scheelite-type lutetium orthovanadate (I4₁/a), -2.4% (110) biaxial strain; DFT-PBEsol; calculated direct band gap: 2.416 eV [lab value: unstrained LuVO4 (I41/amd): band gap = 3.79 eV (normal-incidence reflectance maximum)]
Ba₂Tl₂O₅ (Ima2), -1.2% (001) biaxial strain; r2SCAN+SOC; total energy per atom referenced to zero strain: 2.405 meV atom⁻¹; avg. in-plane stress (+ = tension): -1.758 GPa
Rb₂NaRhI₄Br₂ (C2/m); MGGAC; calculated bandgap: 1.99 eV
Al₂In₂NP₃ (Cm); DFT-r2SCAN; formation enthalpy: -0.44 eV atom⁻¹
InGa₂BAs₄ (R3m), -1.6% (0001) biaxial strain; HISS; V/N: 20.9 Å3/atom
Cu₃Zn₂Al (Cmmm); SG4; calculated bandgap: 0.00 eV
Al₂HF₅ (C2); DFT-HSE06; calculated bandgap: 8.65 eV
Cs2AcLaS4 (P2/m); DFT (LDA); calculated bandgap: 2.38 eV
Ag₂Zn₂In₂Se₃S₃ (P1); DFT-HSE06 (remark: doubtful: it includes the strain energy of another functional's geometry); mixing energy relative to AgZnInS₃ and AgZnInSe₃ in the Cm structure: 4.256 meV atom⁻¹
Ca2AuO2I (R-3m); DFT-r2SCAN (remark: without LO-TO splitting); highest Γ-point phonon frequency: 598 cm-1
chalcopyrite zinc germanium arsenide (I-42d), under uniaxial strain of -1% in the [100] direction; DFT-r2SCAN; V/N: 22.4 Å3/atom [lab value: unstrained ZnGeAs2 (I-42d): volume = 22.40 Å³/atom (diffraction)]
HgPbSe (P3m1); optPBE-vdW (remark: doubtful: it relaxed to a cell whose proportions differ from the given one's by over 8%); reciprocal of the direction-averaged inverse hole effective mass: 0.585 m0; G_Hill: 6.77 GPa; aggregate Young's modulus Y (VRH): 17.89 GPa; elastic stiffness c11: 37.92 GPa; elastic stiffness c12: 16.21 GPa
MgHgBeS₃ (Imm2), -4.5% (001) biaxial strain; DFT-PBEsol (remark: without LO-TO splitting); highest Γ-point phonon frequency: 571 cm-1
In3AlP2Sb2 (P3m1), on the lattice of Ga3AlP2Sb2; DFT-PBEsol; mean nearest-neighbour distance: 2.431 angstrom; average distance from the In site to its 4 nearest neighbors: 2.531 angstrom
anti-CdCl2-type diyttrium carbide, -0.8% (0001) biaxial strain; DFT-HSE06; near-Fermi-level density of states (DOS, window half-width ≈ 0.2 eV): 0.584 states/eV per atom; mean Fermi speed: 2.410 10⁵ m/s; total energy per atom referenced to zero strain: 1.946 meV atom⁻¹; avg. in-plane stress (+ = tension): -1.625 GPa
B₂Al₂N₃As (Cmm2); DFT-HSE06; frequency of the lowest Γ-point optical mode (negative values denote imaginary frequencies): -367.4 cm-1
TiZnB (P-3m1); mBEEF; V/N: 12.4 Å3/atom
CaPdSiN (P4/nmm); DFT-PBEsol; frequency of the lowest Γ-point optical mode (negative values denote imaginary frequencies): 107.9 cm-1; basal-plane ρe-ph at room temperature: 23.32 μΩ cm; c-axis ρe-ph at room temperature: 42.68 μΩ cm; λ: 0.366; electron mean free path λ (300 K): 9.944 nm
NbPd₂ (Immm), -2% (100) biaxial strain; DFT-r2SCAN; frequency of the lowest Γ-point optical mode (negative values denote imaginary frequencies): 142.1 cm-1
Ba₂Sr₂Ti₂Se₅S₃ (P1); WC (remark: doubtful: it includes the strain energy of another functional's geometry); mixing energy relative to BaSrTiS₄ and BaSrTiSe₄ in the P21/m structure: 0.750 meV atom⁻¹
IrGa₂ (Fm-3m); SevenNet-0 (machine-learned potential); formation enthalpy: -0.35 eV atom⁻¹
Ru₂Si (Fm-3m); DFT-HSE06; near-Fermi-level density of states (DOS, window half-width ≈ 0.2 eV): 0.815 states/eV per atom; mean Fermi speed: 6.051 10⁵ m/s
Zr₄RuRh (P4/mmm); revTPSS; formation enthalpy: -0.48 eV atom⁻¹
LaCuO₂ (P6₃/mmc); DFT-HSE06; calculated bandgap: 3.90 eV